Calculated properties

In experiments on ScO(OH) (orthorhombic), the formation enthalpy is -1093.3 kJ/mol (298 K). We ran r²SCAN+rVV10 on diaspore-type ScO(OH) and found that its heat of formation is -2.86 eV/atom.

When CrVP2S6 (space group C2) is calculated with HSE06, the theoretical bandgap is 2.17 eV.

When Rb2Li3I5 (space group C2/m) is calculated with r²SCAN+rVV10, the volume is 35.4 Å3/atom.

When CsK2RhF6 (space group F-43m) is calculated with r²SCAN, the volume is 17.9 Å3/atom.

When RuBi4I2 (space group I4/m) is calculated with HSE06, the theoretical minimum vertical gap between the valence and conduction bands is 1.11 eV.

When K3TlO3 (space group P21/c) is calculated with r²SCAN, the heat of formation is -1.21 eV/atom.

When AlSiTe3 (space group P-31m) is calculated with r²SCAN+rVV10, the exothermicity of the O2 uptake reaction is 9.38 eV per molecule and the gravimetric O2 uptake in the first step is 5.5 %.

When CaCdSb2 (space group P2_1/m) is calculated with r²SCAN+rVV10, the crystallographic density Dx is 6.04 g cm⁻³, the decomposition energy (negative if stable) is 19 meV/atom, the atomisation energy per atom is 2.91 eV/atom and the total DOS at the Fermi energy is 0.10 per eV per atom.

When ordered RbAlSe1.5S0.5 (space group C2) is calculated with HSEsol, the volume is 28.5 Å3/atom.

When Th3NiSi (space group Pmc2_1) is calculated with r²SCAN, the heat of formation is -0.42 eV/atom.

We ran r²SCAN+rVV10 on K2CrCl4 (space group Cmce) (remark: the magnetic order is undecided) and found that its maximum on-site magnetic moment is 3.43 Bohr magnetons, its volume magnetization μ0M is 0.25 T and its energy gain of the FM state over the most stable alternative spin configuration is 0.0 meV per magnetic atom.

We ran HSE06 on Cs2FeO(AsO4) (space group Ama2) and found that its Eg (HSE06) is 4.19 eV.

When chalcopyrite BeSiAs2 is calculated with r²SCAN+rVV10, the net magnetic moment μ is 0.00 μB per atom.

When BaLaTi2O6 (space group Fm-3m) is calculated with r²SCAN+U, the theoretical bandgap is 0.00 eV.

We ran r²SCAN on Li7Cr2Mn4P6 (space group P1) and found that its crystallographic density Dx is 3.16 g cm⁻³, its atomisation energy per atom is 3.37 eV/atom and its total DOS at the Fermi energy is 0.27 per eV per atom.

When RbNaLi3Br5 (space group P21) is calculated with r²SCAN, the theoretical bandgap is 4.98 eV.

When NiMn12Cl26 (space group P-3) is calculated with r²SCAN+U+rVV10 (remark: the magnetic order is undecided), the maximum on-site magnetic moment is 4.49 Bohr magnetons, the volume magnetization μ0M is 0.78 T and the energy gain of the FM state over the most stable alternative spin configuration is -11 meV per magnetic atom.

When TiFeH4 (space group R-3m) is calculated with r²SCAN, the net magnetic moment μ is 0.00 μB per atom.

We ran r²SCAN+D4 on La3Bi5O8Te4 (space group Cm) and found that its heat of formation is -1.87 eV/atom.

When TmZnAsS (space group R-3m) is calculated with r²SCAN (remark: 4f moments left out), the net magnetic moment μ is 0.00 μB per atom.

We ran HSE06 on HgWO4 (space group I4_1/amd) and found that its theoretical minimum vertical gap between the valence and conduction bands is 4.25 eV.

We ran HSE06 on Li3BO3 (space group R3) and found that its theoretical bandgap is 6.90 eV.

Experimentally, MnSO4 (Cmcm) has a volume of 12.09 Å³/atom (diffraction). We ran GGA-PBE on MnSO4 (space group Cc) and found that its volume is 18.3 Å3/atom.

When BaHg2InTe4 (space group P222) is calculated with r²SCAN, the heat of formation is -0.76 eV/atom.